PET-MAD-S 1.6 (machine-learned potential) gives A15 vanadium-gallium (space group No. 223) (under biaxial strain of -1.5% in the (001) plane) a volume of 13.4 Å3/atom. DFT-HSE06 predicts that hexagonal YbHgSn (space group No. 186) (under biaxial strain of -1% in the (0001) plane) has a volume of 26.1 Å3/atom. DFT (LDA) gives tetragonal Rh2ZnGe (space group No. 123) a volume of 13.1 Å3/atom. DFT-PBEsol gives monoclinic Pb3SSe2 (space group No. 12) a volume of 27.5 Å3/atom. Experimentally, TaNO (C2/m) has a volume of 13.51 Å³/atom (diffraction). r²SCAN-L gives TaNO (space group C2/m) a volume of 13.6 Å3/atom. DFT-PBEsol gives tetragonal Lu2AgO2 (space group No. 139) a volume of 16.5 Å3/atom. DFT-r2SCAN gives Fe2Co (space group P-3m1) a volume of 11.4 Å3/atom. DFT-PBEsol gives monoclinic ZnCdGa4O8 (space group No. 12) a volume of 10.8 Å3/atom. In experiments on NiTe (P63/mmc), the volume is 18.15 Å³/atom (diffraction). DFT-PBEsol gives rhombohedral nickel(II) telluride (space group No. 160) a volume of 18.5 Å3/atom. DFT-r2SCAN predicts that CsAgS (space group P63/mmc) has a volume of 29.6 Å3/atom. HSE06+D3(BJ) gives triclinic Nb2O2IBr3 (space group No. 1) (uniaxial strain ε = +2% along [010]) a volume of 23.1 Å3/atom. Measurements on unstrained HgNi (P4/mmm) find a volume of 13.99 Å³/atom (diffraction). WC predicts that cubic HgNi (space group No. 221) (under biaxial strain of -2.25% in the (001) plane) has a volume of 14.5 Å3/atom. HSE12s gives HfScAu8Zn2 (space group P-1) (at 4.5 GPa) a volume of 17.0 Å3/atom. In the lab, unstrained GaNbO4 (C2) shows a volume of 12.59 Å³/atom (diffraction). DFT-HSE06 gives monoclinic gallium niobate (space group No. 12) (under biaxial strain of +3% in the (010) plane) a volume of 12.8 Å3/atom. DFT (LDA) gives tetragonal BaPdSiGe2 (space group No. 107) (under biaxial strain of +3% in the (100) plane) a volume of 20.7 Å3/atom. Stillinger-Weber (force field) predicts that Cd3HgSTe3 (space group Pm) (at 3 GPa) has a volume of 29.6 Å3/atom. DFT-HSE06 gives Ga4N2AsSb (space group Pmm2) a volume of 18.5 Å3/atom. SOGGA predicts that rhombohedral yttrium scandate (space group No. 161) has a volume of 12.6 Å3/atom. vdW-DF3-opt2 predicts that orthorhombic TaNbNi (space group No. 46) has a volume of 15.4 Å3/atom. DFT-r2SCAN gives tetragonal LiCa2AlO4 (space group No. 121) a volume of 14.0 Å3/atom. DFT-r2SCAN predicts that Zr5W (space group C2/m) has a volume of 21.9 Å3/atom. r²SCAN+rVV10 predicts that tetragonal PdNiGe (space group No. 129) (uniaxial strain ε = +1.5% along [110]) has a volume of 13.4 Å3/atom. DFT-PBEsol gives monoclinic SrPbZnO2ICl (space group No. 8) a volume of 22.7 Å3/atom. DFT (LDA) predicts that orthorhombic Cd2SnSe2S2 (space group No. 42) has a volume of 25.7 Å3/atom.